PBEsol gives WS2 (Fd-3m) a volume of 16.8 Å³ per atom. As measured, WS2 (R3m) has a volume of 17.74 Å³/atom (diffraction). PBE+D3(BJ) gives TiPtSSe3 (P3m1) a density of 7.030 g/cm³, a mean distance to the nearest neighbour of 2.494 Å, a lattice constant a of 3.604 Å, a lattice constant c of 10.75 Å and a mean distance from the Ti site to its 6 nearest neighbours of 2.520 Å. LDA gives MgGe2ZrO5 (P3m1) (biaxially strained by +0.75% in the (0001) plane) a hole mass (harmonic mean over directions) of 3.914 m_e. PBE predicts that Ni2MnGa (Fm-3m) (+1.5% uniaxial strain along [111], other dimensions held) has a density of states within about 0.2 eV of the Fermi level of 0.683 states/eV per atom, a mean Fermi velocity of 4.228 10⁵ m/s, a spin polarisation near the Fermi level of -33.46 % and a largest spin moment on one atom of 3.251 μB. Measurements on unstrained Ni2MnGa (L2_1, Fm-3m) find an ordered moment of 2.74 μB (for Mn, extrapolated to 0 K by fit, polarised neutron scattering). HSE06 predicts that Pb6SnS7 (R-3) (-3% uniaxial strain along [11-20]) has a theoretical smallest direct gap of 0.476 eV. PBE predicts that CoCu (Cmmm) has a density of states within about 0.2 eV of the Fermi level of 0.969 states/eV per atom, a mean Fermi velocity of 3.429 10⁵ m/s, a spin polarisation near the Fermi level of -66.19 % and a largest spin moment on one atom of 1.689 μB. PBE predicts that ordered Hf0.375Zr0.625Si (Pm) has a volume of 17.5 Å³ per atom. PBE predicts that GaSb (gallium antimonide) (P4/mmm) (at a pressure of 3 GPa) has a volume of 23.5 Å³ per atom. LDA gives MoSeTe (P-6m2) (remark: doubtful: the gap is so narrow that the bands may be inverted) a mean electron mass of 0.64 electron masses. PBEsol predicts that TaW6N7 (R-3) (remark: doubtful: the average over energy may be far from the value at the Fermi level itself, and can even change the other way) has a density of states within about 0.4 eV of the Fermi level of 0.404 states/eV per atom. LAK gives W3C (tritungsten carbide) (Pnma) (biaxially strained by -2.4% in the (010) plane) a density of states within about 0.4 eV of the Fermi level of 0.394 states/eV per atom. HSE06@PBE predicts that Ga2AlP2As (P3m1) (biaxially strained by -2.4% in the (0001) plane) has a theoretical band gap of 1.73 eV. MACE-MPA-0+D3(BJ) (machine-learned potential) predicts that Li2TaNbO6 (Pmm2) has an energy of formation of -2.70 eV per atom. PBEsol gives NaLi3C2O6 (C2/m) a theoretical band gap of 3.91 eV. PW91 predicts that MnCo2 (P-3m1) (at a pressure of 5 GPa) has a volume of 10.2 Å³ per atom. PBE+D3(BJ) predicts that WNbS2Se2 (P-6m2) has a density of 7.189 g/cm³, a mean distance to the nearest neighbour of 2.501 Å, a lattice constant a of 3.275 Å, a lattice constant c of 12.41 Å and a mean distance from the Nb site to its 6 nearest neighbours of 2.568 Å.